According to DFT-PBE, ScTi3N4 (space group Pm-3m) (+1% biaxial strain in the (001) plane) has a mean density of states in a window of roughly ±0.2 eV centred on EF of 0.396 states/eV per atom, an energy relative to the unstrained structure of 3.626 meV per atom and an average in-plane stress (σxx + σyy)/2 (tensile > 0) of 5.732 GPa.
At the DFT-PBE level, trigonal MgCdZnS3 (space group P3m1) (remark: doubtful) shows a direction-averaged hole mass mh (harmonic mean) of 0.661 mₑ.
According to PET-OMat-S (machine-learned potential), rhombohedral PbSnSe2 (space group R-3m) (uniaxial [11-20] strain of +2.4%) has an average volume per atom of 29.1 Å^3/atom.
According to RPBE, hexagonal La2MoN2O2 (space group P-6m2) has a mean density of states in a window of roughly ±0.2 eV centred on EF of 0.211 states/eV per atom.
According to MACE-MPA-0+D3(BJ) (machine-learned potential), monoclinic LuNbP2I2 (space group Pm) ((100) in-plane biaxial strain of +4.5%, no out-of-plane cell relaxation) has an energy relative to the unstrained structure of 29.88 meV per atom and an average in-plane stress (σxx + σyy)/2 (tensile > 0) of 3.748 GPa.
According to PBE+U, triclinic RbV8O16 (space group P-1) has a magnetization M of 0.36 Bohr magnetons per atom.
At the PET-MAD-S 1.6 (machine-learned potential) level, InGaSb2 (space group R-3m) shows a lowest Γ-point phonon frequency excluding acoustic modes (imaginary reported as negative) of 60.47 cm-1.
According to DFT-PBE, rock-salt PbTe (space group Fm-3m) (uniaxial [001] strain of -1.2%) (remark: without LO-TO splitting) has a highest-frequency Γ mode without LO–TO splitting of 46 cm-1. Experimentally, unstrained PbTe (Fm-3m) has a highest zone-centre phonon of 31.7 cm⁻¹ (a transverse optical mode, at 300 K).
At the AM05 level, Ag2PbGeTe4 (space group Ama2) (-1.6% biaxial strain in the (001) plane) shows a direction-averaged hole mass mh (harmonic mean) of 0.174 mₑ, an energy relative to the unstrained structure of 2.032 meV per atom and an average in-plane stress (σxx + σyy)/2 (tensile > 0) of -0.657 GPa.
According to revPBE, tetragonal TiNbC2 (space group P4/mmm) has an average volume per atom of 10.9 Å^3/atom.
At the DFT (LDA) level, cubic ScPb2TaO6 (space group Fm-3m) shows a formation enthalpy of -2.73 eV/atom.
According to SevenNet-0 (machine-learned potential), orthorhombic In4N3P (space group Pmm2) has an average volume per atom of 18.3 Å^3/atom.
At the DFT-PBE level, rhombohedral B3Al2Sb5 (space group R3m) (pressurized to 1.5 GPa) shows an average volume per atom of 22.4 Å^3/atom.
According to PET-OMat-S (machine-learned potential), monoclinic TaNbP2 (space group Pc) (Pc atomic arrangement with 38% mixed pairs) has a bulk modulus B0 of 197 GPa.
At the DFT (r2SCAN) level, B1 BaS (+0.5% equibiaxial strain in (001)) (remark: doubtful) shows an average electron effective mass of 0.44 mₑ.
According to LAK, rhombohedral Hf2Zr3O10 (space group R-3m) (uniaxial [0001] strain of -1%) has a direction-averaged hole mass mh (harmonic mean) of 0.725 mₑ.
At the DFT (LDA) level, HgAl2S4 (space group P-42m) (remark: doubtful: it includes the strain energy of another functional's geometry) shows a formation enthalpy of -0.98 eV/atom.
At the PBE+U level, orthorhombic Sr4Fe6SeO16 (space group Fmm2) shows an average volume per atom of 17.5 Å^3/atom.
At the EAM (force field) level, PtCuAl3 (space group P3m1) (remark: doubtful: it relaxed to a cell whose proportions differ from the given one's by over 8%) shows a lowest Γ-point phonon frequency excluding acoustic modes (imaginary reported as negative) of 64.45 cm-1.
According to PBE+D3(BJ), rhombohedral Ca2P (space group R-3m) (remark: without LO-TO splitting) has a highest-frequency Γ mode without LO–TO splitting of 260 cm-1.
According to HSE06@PBE, Li2CdZnF6 (space group R3) (+2.4% uniaxial strain along [11-20], other dimensions held) has a calculated band-gap energy of 6.22 eV.
At the optB88-vdW level, rhombohedral ScSbSe3 (space group R3m) (pressurized to 8 GPa) shows an average volume per atom of 22.6 Å^3/atom.
According to DFT (r2SCAN), LuCuSn (space group P63mc) has an average volume per atom of 20.5 Å^3/atom.
According to GLLB-SC, orthorhombic ZrGeTe4 (space group Cmc21) ([100], [001] shear strain component = +0.75%) has a calculated minimum direct band gap of 0.714 eV.